First-principles data

Nb3 Sn2 Ta3 (R32)
functional: GGA-PBEsol
average volume per atom: 18.2 Å^3/atom

cubic Pb2ScTaO6 (Fm-3m)
functional: PW91
average volume per atom: 13.7 Å^3/atom

Ga2 La2 Li1 Zn1 (P-6m2)
functional: MACE-MPA-0 (machine-learned potential)
remark: doubtful: it relaxed to a cell whose proportions differ from the given one's by over 8%
average volume per atom: 23.4 Å^3/atom

wurtzite MgS (P6_3mc)
functional: PET-OMat-S (machine-learned potential)
average volume per atom: 23.1 Å^3/atom
observed: MgS (Fm-3m): volume 17.61 Å³/atom (diffraction)

Bi1 Fe2 O6 Sc1 (R3), under biaxial strain of +1.5% in the (0001) plane
functional: PET-OMat-S (machine-learned potential)
average volume per atom: 12.3 Å^3/atom

Al3 As4 B1 (P-4m2)
functional: GGA-PBE
average volume per atom: 21.0 Å^3/atom

Nd1 Ni1 P1 (P6_3/mmc)
functional: GGA-PBE
average volume per atom: 18.4 Å^3/atom

Ga2AlP3 (Cc), +0.75% uniaxial strain along [001]
functional: GFN1-xTB (tight binding)
average volume per atom: 22.2 Å^3/atom

monoclinic ZrO2
functional: rigid-ion Morse (force field)
average volume per atom: 11.8 Å^3/atom
observed: volume 11.70 Å³/atom (diffraction)

Ag4 Na1 Sb2 (R-3m)
functional: r²SCAN
average volume per atom: 22.8 Å^3/atom

Hf3 Mo1 N6 Ti2 (Pm), under biaxial strain of -1.6% in the (010) plane
functional: MACE-MPA-0 (machine-learned potential)
average volume per atom: 10.6 Å^3/atom

wurtzite GaN (P6_3mc), under biaxial strain of +3% in the (11-20) plane
functional: LAK
average volume per atom: 12.3 Å^3/atom
observed: unstrained GaN (P63mc): volume 11.52 Å³/atom (diffraction)